Computed values

| Formula | Space group | Case | Functional | Remark | Result | measured |
|---|---|---|---|---|---|---|
| Li4Mg2Cd2Bi3Sb | Fmm2 | - | PET-MAD-S 1.6 (machine-learned potential) | - | transverse speed of sound in a polycrystal 2.047 km/s; elastic Debye temperature 228.3 K | - |
| sphalerite (zinc monosulfide) | - | biaxially strained by -2% in the (110) plane | PBEsol | - | volume 18.7 Å³/atom | unstrained ZnS (F-43m): volume = 20.51 Å³/atom (diffraction) |
| F1 K2 O2 Rh1 | P-3m1 | - | PBEsol | - | elastic constant C33 151.4 GPa; elastic constant C44 48.59 GPa; Poisson's ratio (Hill average) 0.257; longitudinal speed of sound in a polycrystal 5.987 km/s; transverse speed of sound in a polycrystal 3.425 km/s; elastic Debye temperature 473.6 K | - |
| Hf1 S6 Se4 Sn4 | P3m1 | biaxially strained by -0.75% in the (0001) plane | PET-OMat-S+D3(BJ) (machine-learned potential) | - | energy relative to the unstrained cell 1.215 meV/atom; mean in-plane stress, positive in tension -1.107 GPa | - |
| Nb2 Pd3 Ta1 | P4/mmm | - | PBEsol | - | density of states within about 0.2 eV of the Fermi level 0.808 states/eV per atom; shear modulus (Hill average) 89.45 GPa; Young's modulus (Hill average) 236.1 GPa; elastic constant C11 396.9 GPa; elastic constant C12 97.31 GPa; elastic constant C13 155.8 GPa | - |
| Au1 Br2 Cs3 | Immm | - | MN15 | - | computed band gap 4.57 eV | - |
| Cs3 La2 S6 Sc1 | Cm | - | HSE06 | - | bulk modulus 40 GPa | - |
| Co4 Fe1 Mn1 | P6/mmm | uniaxially strained by +1.2% along [0001] | PBEsol+SOC | doubtful | magnetic moment 0.66 μB/atom | - |
| CaAlSiO4F | C2/c | - | r2SCAN | - | static dielectric constant 9.0 | - |
| As1 Ga3 In1 P3 | R3m | -1.5% biaxial strain in (0001), no Poisson relaxation | MS0 | doubtful: the differences between the cells may be largely numerical noise or rounding | computed band gap 0.76 eV | - |
| Mn4GaAl | Cmmm | -1.2% biaxial strain in the (001) plane | SCAN+rVV10 | - | density of states within about 0.2 eV of the Fermi level 0.995 states/eV per atom | - |
| Ca2MgSe3 | P-3m1 | - | LDA | - | volume 22.9 Å³/atom | - |
| Al1 La1 Ni1 Zn1 | R3m | - | OFR2 | - | formation energy -0.45 eV/atom | - |
| wurtzite cadmium(II) telluride | P63mc | sheared by +4.5% between the [11-20] and [1-100] axes | PBEsol | - | computed smallest direct gap 0.588 eV | CdTe (hexagonal, P63mc): optical gap = 1.41 eV (SILAR-grown polycrystalline film, 272 nm thick, grain size about 22 nm) |
| C1 Nb1 V2 | Cmcm | - | LDA | doubtful: it includes the strain energy of another functional's geometry | formation energy -0.41 eV/atom | - |
| Ga1 In3 P3 Sb1 | Pmm2 | - | LDA | - | formation energy -0.18 eV/atom | - |